{"compound": "rhombohedral germanium monoselenide", "method": "DFT-r2SCAN", "average volume per atom [Å³ per atom]": 23.5, "expt.": "GeSe (Pnma): volume 22.57 Å³/atom (diffraction)"}
{"compound": "trigonal Mg2Br3I", "space_group": "P3m1, no. 156", "system": "at a pressure of 2 GPa", "method": "PBE+D3(BJ)", "cell length a [Å]": 3.836, "unit-cell edge length c [Å]": 12.20, "mass per unit volume [g/cc]": 4.434, "mean nearest-neighbour distance [Å]": 2.688, "min. Mg–1NN distance [Å]": 2.658, "longest Mg bond length in the first coordination shell [Å]": 2.828}
{"compound": "Ba2ZrTiO6", "space_group": "P4mm", "system": "started as P4mm", "method": "DFT-PBE", "softest optical mode frequency at q = 0 (negative if unstable) [cm^-1]": 82.28, "one-third of the trace of the high-frequency dielectric tensor": 5.246, "n∞ (orientational average)": 2.291, "extraordinary minus ordinary refractive index": -0.099}
{"compound": "Zr3S5Te", "system": "two-dimensional structure", "method": "PBE+SOC", "ionization potential (IP) [eV]": 5.05}
{"compound": "orthorhombic Cs2PbSnICl5", "space_group": "Pmmm, no. 47", "method": "PET-MAD-S 1.6+D3(BJ) (machine-learned potential)", "heat of formation [eV/atom]": -1.66}
{"compound": "yavapaiite-type BaGeP2O8", "system": "uniaxial ε_[100] = -3%, ε⊥ = 0", "method": "DFT-PBE", "electron band mass [m₀]": 0.64}
{"compound": "orthorhombic Lu5Cr2In2Al2", "space_group": "Pbam, no. 55", "method": "DFT-PBE", "cell length a [Å]": 7.864, "unit-cell parameter b [Å]": 18.05, "unit-cell edge length c [Å]": 3.467}
{"compound": "CoFe", "space_group": "P4/nmm", "method": "DFT-PBEsol", "heat of formation [eV/atom]": 0.05}
{"compound": "Ti2N2FBr", "system": "two-dimensional structure, +1% equibiaxial in-plane strain", "method": "PET-OMat-S (machine-learned potential)", "ΔE vs. the undeformed cell [meV per atom]": 2.702, "average in-plane stress (tensile positive) [N/m]": 1.981}
{"compound": "monoclinic CaLuAl4Ge4", "space_group": "P2/m, no. 10", "method": "SevenNet-0 (machine-learned potential)", "GH [GPa]": 11.06, "Young's modulus (Voigt–Reuss–Hill average) [GPa]": 31.27}
{"compound": "AuCu3-type YSn3", "method": "optB88-vdW", "softest optical mode frequency at q = 0 (negative if unstable) [cm^-1]": 66.26}
{"compound": "tetragonal CdZn2Te3", "space_group": "I-4m2, no. 119", "system": "[001], [110] shear strain component = +1.5%", "method": "DFT-PBE", "ΔE vs. the undeformed cell [meV per atom]": 0.540, "shear stress τ [GPa]": 0.367}
{"compound": "AlAs (aluminum arsenide)", "system": "-1% (001) biaxial strain", "method": "GFN1-xTB (tight binding)", "ΔE vs. the undeformed cell [meV per atom]": 1.125, "mean in-plane normal stress in the tension-positive convention [GPa]": -0.837}
{"compound": "tetragonal TiAlP2", "space_group": "P-4m2, no. 115", "method": "BLYP", "remark": "doubtful: it includes the strain energy of another functional's geometry", "heat of formation [eV/atom]": -0.66}
{"compound": "PtTe2 (platinum ditelluride)", "system": "two-dimensional structure", "method": "optB88-vdW", "remark": "without LO-TO splitting", "highest optical phonon frequency at Γ [cm^-1]": 174}
{"compound": "tetragonal Ba2MnFeO6", "space_group": "P4/mmm, no. 123", "system": "uniaxial ε_[100] = -2.4%, ε⊥ = 0", "method": "DFT-PBEsol", "remark": "doubtful", "ΔE vs. the undeformed cell [meV per atom]": 6.392}